Simulation summary

According to r2SCAN meta-GGA, rhombohedral AlCu intermetallic in R3̄m has a D_calc of 5.647 g cm⁻³, a mean nearest-neighbour distance of 2.587 angstrom, a lattice constant a of 2.740 angstrom, a c lattice constant of 12.28 angstrom and a min. NN distance for Cu of 2.587 angstrom. When AlCu (body-centered orthorhombic) is measured, the density is 5.13 g/cm³. According to GGA-PBE, FeCuIr4Se8 in F-43m (+0.5% uniaxial strain along [001]) (remark: not the ground state) has a D_calc of 8.821 g cm⁻³, a mean nearest-neighbour distance of 2.467 angstrom, a minimum distance from Se to its nearest neighbors of 2.446 angstrom, a first-shell Se bond distance (max.) of 2.526 angstrom and an average Poisson strain of -0.154 %. According to GGA-PBE, TiCrB in P-62m has a D_calc of 5.548 g cm⁻³, a mean nearest-neighbour distance of 2.290 angstrom, a lattice constant a of 6.059 angstrom, a c lattice constant of 3.126 angstrom and an average B-site bond length (first coordination sphere) of 2.333 angstrom. At the GGA-PBE level, hexagonal TaWCo₆ intermetallic in P6̄m2 (ferromagnetic (0001) planes stacked antiferromagnetically) shows a D_calc of 12.64 g cm⁻³ and a mean nearest-neighbour distance of 2.492 angstrom. At the GGA-PBEsol level, Ni4GeSi3 in Cmc21 shows a D_calc of 6.674 g cm⁻³, a mean nearest-neighbour distance of 2.280 angstrom, a lattice constant a of 6.797 angstrom, a b-axis length of 11.18 angstrom, a c lattice constant of 5.127 angstrom and an average of the 10 shortest interatomic distances from the Ni site of 2.485 angstrom. At the r2SCAN meta-GGA level, cubic LiPt₇ intermetallic in Fm3̄m (+0.8% [110] uniaxial strain) shows a D_calc of 19.16 g cm⁻³, a mean nearest-neighbour distance of 2.754 angstrom, a minimum distance from Li to its nearest neighbors of 2.754 angstrom, a first-shell Li bond distance (max.) of 2.780 angstrom and an average Poisson strain of -0.269 %. At the GGA-PBE level, SrH2 in Fm-3m shows a D_calc of 2.948 g cm⁻³, a mean nearest-neighbour distance of 2.540 angstrom, a lattice constant a of 5.867 angstrom and an average of the 4 shortest interatomic distances from the H site of 2.540 angstrom. When SrH2 (distorted PbCl2 type, Pnma) is measured, the density is 3.27 g/cm³. According to GGA-PBE, cubic CrCoCuPb intermetallic in F4̄3m (remark: doubtful) has a D_calc of 10.40 g cm⁻³, a mean nearest-neighbour distance of 2.705 angstrom, a lattice constant a of 6.246 angstrom and an average of the 8 shortest interatomic distances from the Cr site of 2.705 angstrom. At the GGA-PBE level, rhombohedral Li₈WO₆ (lithium tungsten oxide) in R3̄ shows a D_calc of 4.247 g cm⁻³, a mean nearest-neighbour distance of 1.930 angstrom, a lattice constant a of 5.421 angstrom, a c lattice constant of 15.46 angstrom and an average of the 6 shortest interatomic distances from the W site of 2.082 angstrom. According to GGA-PBE, Pd2GeSi in P21 has a D_calc of 8.270 g cm⁻³, a mean nearest-neighbour distance of 2.503 angstrom, a lattice constant a of 4.968 angstrom, a b-axis length of 4.732 angstrom, a c lattice constant of 5.389 angstrom and a lattice angle β of the conventional cell of 96.30 degrees. According to GGA-PBE, GeHf3O8 in Amm2 has a D_calc of 8.494 g cm⁻³, a mean nearest-neighbour distance of 2.008 angstrom, a lattice constant a of 6.759 angstrom, a b-axis length of 13.45 angstrom and a c lattice constant of 6.332 angstrom. According to r2SCAN meta-GGA, cubic Laves phase MgZn₂ (ε_biax = -1% in the (001) plane) has a D_calc of 5.434 g cm⁻³, a mean nearest-neighbour distance of 2.693 angstrom, a minimum distance from Zn to its nearest neighbors of 2.545 angstrom, a first-shell Zn bond distance (max.) of 2.566 angstrom and a relative change in the (001) interplanar spacing of 0.591 %. Experimentally, unstrained MgZn2 (η', distorted Ni2In (B8_2) type, P21/m) has a density of 4.34 g/cm³ (density from lattice constants, precipitate in Al-Zn-Mg alloy, electron diffraction). According to DFT-LDA, 3C-silicon carbide (+2.4% [001] uniaxial strain) has a D_calc of 3.247 g cm⁻³, a mean nearest-neighbour distance of 1.882 angstrom, a minimum distance from Si to its nearest neighbors of 1.882 angstrom, a first-shell Si bond distance (max.) of 1.882 angstrom and an average Poisson strain of -0.588 %. When unstrained SiC (β (3C), F-43m) is measured, the density is 3.21 g/cm³ (293 K). At the GGA-PBEsol level, rhombohedral NbCoAl₁₀ intermetallic in R3̄ shows a D_calc of 3.834 g cm⁻³, a mean nearest-neighbour distance of 2.677 angstrom, a lattice constant a of 4.919 angstrom, a c lattice constant of 26.14 angstrom and an average of the 12 shortest interatomic distances from the Nb site of 2.804 angstrom. At the GGA-PBEsol level, 2H-calcium digermanide shows a D_calc of 4.464 g cm⁻³, a mean nearest-neighbour distance of 2.679 angstrom, a lattice constant a of 3.987 angstrom, a c lattice constant of 10.01 angstrom and a min. NN distance for Ca of 2.960 angstrom. At the GGA-PBEsol level, tetragonal ordered SnSe₀.₂₅Te₀.₇₅ in P4/mmm shows a D_calc of 6.485 g cm⁻³, a mean nearest-neighbour distance of 3.061 angstrom, a lattice constant a of 4.397 angstrom, a c lattice constant of 12.41 angstrom and an average of the 6 shortest interatomic distances from the Sn site of 3.107 angstrom. At the GGA-PBEsol level, rhombohedral Na₃SbS₃ (sodium thioantimonite) in R3c shows a D_calc of 3.034 g cm⁻³, a mean nearest-neighbour distance of 2.618 angstrom, a lattice constant a of 11.55 angstrom, a c lattice constant of 8.153 angstrom and an average of the 3 shortest interatomic distances from the Na site of 2.852 angstrom. According to GGA-PBE, tetragonal Cd₃S₂Se in I4/mmm has a D_calc of 6.087 g cm⁻³, a mean nearest-neighbour distance of 2.731 angstrom, a lattice constant a of 3.955 angstrom, a c lattice constant of 16.75 angstrom and an average of the 6 shortest interatomic distances from the Cd site of 2.795 angstrom. At the GGA-PBE level, orthorhombic HfVN₂ (hafnium vanadium nitride) in Ama2 shows a D_calc of 10.36 g cm⁻³, a mean nearest-neighbour distance of 2.149 angstrom, a lattice constant a of 5.340 angstrom, a b-axis length of 10.37 angstrom and a c lattice constant of 5.964 angstrom. According to GGA-PBEsol, cubic lead titanate has a D_calc of 8.332 g cm⁻³, a mean nearest-neighbour distance of 2.124 angstrom, a lattice constant a of 3.923 angstrom and an average of the 12 shortest interatomic distances from the Pb site of 2.774 angstrom. In experiments on it, a = 3.96 Å (cubic perovskite). In experiments on PbTiO3 (P4mm), the density is 7.9 g/cm³ (single crystal). At the r2SCAN meta-GGA level, orthorhombic TaNb₃As₂Sb₂ in Pmm2 shows a D_calc of 9.107 g cm⁻³, a mean nearest-neighbour distance of 2.683 angstrom, a lattice constant a of 3.569 angstrom, a b-axis length of 3.577 angstrom, a c lattice constant of 12.18 angstrom and an average of the 6 shortest interatomic distances from the Sb site of 2.776 angstrom. At the GGA-PBE level, hexagonal CdS (cadmium sulfide) in P6₃mc shows a D_calc of 4.609 g cm⁻³, a mean nearest-neighbour distance of 2.566 angstrom, a lattice constant a of 4.192 angstrom, a c lattice constant of 34.20 angstrom and an average of the 4 shortest interatomic distances from the Cd site of 2.566 angstrom. In experiments on CdS (greenockite, hexagonal, P63mc), the density is 4.82 g/cm³. According to GGA-PBE, LaIr2 in Fd-3m (+1.2% uniaxial strain along [110]) has a D_calc of 14.95 g cm⁻³, a mean nearest-neighbour distance of 2.884 angstrom, a minimum distance from Ir to its nearest neighbors of 2.731 angstrom, a first-shell Ir bond distance (max.) of 2.768 angstrom and an average Poisson strain of -0.377 %. At the r2SCAN meta-GGA level, cubic perovskite YRh₃B (ε_biax = +4.5% in the (110) plane) shows a D_calc of 8.806 g cm⁻³, a mean nearest-neighbour distance of 2.270 angstrom, a minimum distance from B to its nearest neighbors of 2.103 angstrom, a first-shell B bond distance (max.) of 2.183 angstrom and a relative change in the (110) interplanar spacing of -3.330 %. According to GGA-PBEsol, In2Ga2AlAs5 in R3m (R3m order with 21% unlike pairs) has a D_calc of 5.141 g cm⁻³, a mean nearest-neighbour distance of 2.498 angstrom, a lattice constant a of 4.126 angstrom and a c lattice constant of 101.3 angstrom. According to GGA-PBEsol, tetragonal ordered W₀.₅Mo₀.₅Se₃ in P4mm has a D_calc of 4.744 g cm⁻³, a mean nearest-neighbour distance of 2.335 angstrom, a lattice constant a of 6.617 angstrom, a c lattice constant of 6.025 angstrom and an average Se-site bond length (first coordination sphere) of 2.390 angstrom. According to PBE+D3(BJ), rhombohedral WSeTe in R3m has a D_calc of 9.843 g cm⁻³, a mean nearest-neighbour distance of 2.603 angstrom, a lattice constant a of 3.393 angstrom, a c lattice constant of 19.82 angstrom and an average of the 6 shortest interatomic distances from the W site of 2.631 angstrom. At the GGA-PBE level, Ba2SnTiO6 in Fm-3m (-1% biaxial strain in the (001) plane) shows a D_calc of 6.561 g cm⁻³, a mean nearest-neighbour distance of 2.173 angstrom, a minimum distance from Ti to its nearest neighbors of 1.976 angstrom, a first-shell Ti bond distance (max.) of 2.013 angstrom and a relative change in the (001) interplanar spacing of 0.723 %. At the r2SCAN meta-GGA level, tetragonal ThCu₂Ge₂ (thorium copper germanide) in P4/nmm shows a D_calc of 9.534 g cm⁻³, a mean nearest-neighbour distance of 2.577 angstrom, a lattice constant a of 4.221 angstrom, a c lattice constant of 9.864 angstrom and an average Ge-site bond length (first coordination sphere) of 2.456 angstrom. According to GGA-PBEsol, delafossite AgScO₂ has a D_calc of 5.652 g cm⁻³, a mean nearest-neighbour distance of 2.064 angstrom, a lattice constant a of 3.196 angstrom, a c lattice constant of 18.42 angstrom and an average of the 6 shortest interatomic distances from the Sc site of 2.108 angstrom. Experimentally, it has a = 3.211, c = 18.538 Å (3-layer polytype, powder). According to GGA-PBEsol, AlGa3P4 in P-43m (+1.5% biaxial strain in the (001) plane) has a D_calc of 3.645 g cm⁻³, a mean nearest-neighbour distance of 2.370 angstrom, a minimum distance from P to its nearest neighbors of 2.369 angstrom, a first-shell P bond distance (max.) of 2.373 angstrom and a relative change in the (001) interplanar spacing of -1.411 %. At the GGA-PBE level, orthorhombic Ca₂FeNbO₆ (calcium iron niobium oxide) in Amm2 shows a D_calc of 4.398 g cm⁻³, a mean nearest-neighbour distance of 2.047 angstrom, a lattice constant a of 7.996 angstrom, a b-axis length of 5.520 angstrom, a c lattice constant of 5.558 angstrom and an average of the 12 shortest interatomic distances from the Ca site of 2.793 angstrom.